## GeSi3O8 (Cmmm)
PBE results
longest distance from Ge to its first shell of neighbours: 1.925 Å

## Mo4S3Se5 (P3m1), +1.6% biaxial strain in the (0001) plane
GFN1-xTB (tight binding) results
remark: doubtful: it relaxed to a cell whose proportions differ from the given one's by over 8%
volume: 19.9 Å³/atom

## YGaSi (P-62m)
SevenNet-l3i5 (machine-learned potential) results
formation energy: -0.50 eV/atom

## Pt (Fm-3m)
PBE results
volume: 15.6 Å³/atom
measured: volume = 15.09 Å³/atom (diffraction)

## Zn5S3Se2 (R3m, No. 160), -1.2% [1-100] uniaxial strain
LDA results
electron effective mass: 0.14 m_e

## zirconium(IV) molybdate (C2/c, No. 15), +2% [100] uniaxial strain
PBE results
volume: 13.5 Å³/atom
measured: unstrained ZrMo2O8 (C2/c): volume = 13.00 Å³/atom (diffraction)

## tetragonal lead titanium oxide (P4mm, No. 99), at a pressure of 4 GPa
r2SCAN results
calculated smallest direct gap: 2.367 eV

## hexagonal indium mononitride
PBE results
remark: doubtful
elastic constant C44: 42.82 GPa
Poisson's ratio (Hill average): 0.312
Vickers hardness (empirical estimate): 7.194 GPa
longitudinal speed of sound in a polycrystal: 5.184 km/s
transverse speed of sound in a polycrystal: 2.709 km/s
elastic Debye temperature: 354.6 K
measured: Vickers hardness = 11.2 GPa, Debye temperature = 660 K (calorimetric, fit over narrow temperature range, heat capacity Debye fit); InN (P63mc): C44 = 55 GPa (film, grazing-incidence inelastic x-ray scattering)